{"compound": "tetragonal AlCuIr2", "space_group": "P4mm", "method": "PET-MAD-S 1.6 (machine-learned potential)", "bulk modulus [GPa]": 225}
{"compound": "tetragonal AlAu3Zr2", "space_group": "P4/mmm", "method": "EAM (force field)", "bulk modulus [GPa]": 111}
{"compound": "orthorhombic Mo4NbTa", "space_group": "Cmm2", "method": "DFT-PBEsol", "bulk modulus [GPa]": 251}
{"compound": "InAl3BiAs3", "space_group": "Pm", "method": "PET-MAD-S 1.6 (machine-learned potential)", "bulk modulus [GPa]": 58}
{"compound": "monoclinic NbTa2W2", "space_group": "C2/m", "method": "DFT-PBEsol", "bulk modulus [GPa]": 243}
{"compound": "tetragonal BaSiSr", "space_group": "P42/mmc", "method": "SevenNet-0 (machine-learned potential)", "bulk modulus [GPa]": 24}
{"compound": "orthorhombic GeMn2Se4", "space_group": "Cmmm", "method": "DFT-HSE06", "remark": "not the ground state", "bulk modulus [GPa]": 51}
{"compound": "Ba4BiTe2Br", "space_group": "I4/mmm", "method": "PBEsol+D3", "bulk modulus [GPa]": 31}
{"compound": "rhombohedral AsGa5N2P2", "space_group": "R3m", "method": "PET-OMat-S (machine-learned potential)", "bulk modulus [GPa]": 85}
{"compound": "tetragonal AsCs2Mg2P", "space_group": "P4mm", "method": "PET-MAD-S 1.6 (machine-learned potential)", "bulk modulus [GPa]": 22}
{"compound": "YNiZnSi2", "space_group": "I-4m2", "method": "DFT-PBEsol", "bulk modulus [GPa]": 129}
{"compound": "monoclinic GaN6Sc5", "space_group": "P2/m", "method": "PET-OMAD-S (machine-learned potential)", "bulk modulus [GPa]": 194}
{"compound": "K2InTlI6", "space_group": "R3", "method": "PET-OMat-S (machine-learned potential)", "bulk modulus [GPa]": 11}
{"compound": "tetragonal Hg4SSe2Te", "space_group": "I-42m", "method": "Stillinger-Weber (force field)", "bulk modulus [GPa]": 53}
{"compound": "CsRbAg2Te2", "space_group": "P-3m1", "method": "SevenNet-0+D3(BJ) (machine-learned potential)", "bulk modulus [GPa]": 21}
{"compound": "tetragonal Al2CTe", "space_group": "I-42d", "method": "DFT-PBEsol", "bulk modulus [GPa]": 94}
{"compound": "trigonal Ba2CaSe3", "space_group": "P-3m1", "method": "DFT-PBEsol", "bulk modulus [GPa]": 43}
{"compound": "trigonal CN3NbTa3", "space_group": "P3m1", "method": "DFT-PBEsol", "bulk modulus [GPa]": 340}
{"compound": "tetragonal HfInSb", "space_group": "P4/nmm", "method": "PET-OMat-S (machine-learned potential)", "bulk modulus [GPa]": 78}
{"compound": "orthorhombic AlCuNi", "space_group": "Imma", "method": "PET-OMat-S (machine-learned potential)", "bulk modulus [GPa]": 143}
{"compound": "monoclinic Nb2Ni3Pt", "space_group": "C2", "method": "DFT-r2SCAN", "bulk modulus [GPa]": 226}
{"compound": "Mn2CdGe", "space_group": "I4mm", "method": "DFT-PBEsol", "bulk modulus [GPa]": 140}
{"compound": "trigonal Cs6OTe2", "space_group": "P-3m1", "method": "optPBE-vdW", "bulk modulus [GPa]": 14}
{"compound": "rhombohedral Al4As4InP", "space_group": "R3m", "method": "SevenNet-l3i5 (machine-learned potential)", "bulk modulus [GPa]": 63}
{"compound": "scheelite-type O4VY", "method": "PET-OMAD-S (machine-learned potential)", "bulk modulus [GPa]": 150, "measured": "bulk modulus = 138 GPa (powder, high-pressure XRD)"}
{"compound": "tetragonal AsPd5Pt", "space_group": "P4/mmm", "method": "DFT-PBEsol", "bulk modulus [GPa]": 196}
{"compound": "Sr2ZnCdO2Te2", "space_group": "Cm", "method": "MACE-MPA-0+D3(BJ) (machine-learned potential)", "bulk modulus [GPa]": 44}
{"compound": "orthorhombic AuIrPtZr", "space_group": "Pmmm", "method": "PET-OMat-S (machine-learned potential)", "bulk modulus [GPa]": 205}
{"compound": "CuMn2InS4", "space_group": "I-42m", "method": "MACE-MPA-0+D3(BJ) (machine-learned potential)", "bulk modulus [GPa]": 64}
{"compound": "orthorhombic AuRhVW", "space_group": "Pmmm", "method": "DFT-PBEsol", "bulk modulus [GPa]": 266}
{"compound": "CoNiCu", "space_group": "P4mm", "method": "EAM (force field)", "bulk modulus [GPa]": 158}
{"compound": "monoclinic AgAl2Br8Cu", "space_group": "C2", "method": "DFT-PBEsol", "remark": "doubtful: it relaxed to a cell whose proportions differ from the given one's by over 8%", "bulk modulus [GPa]": 8}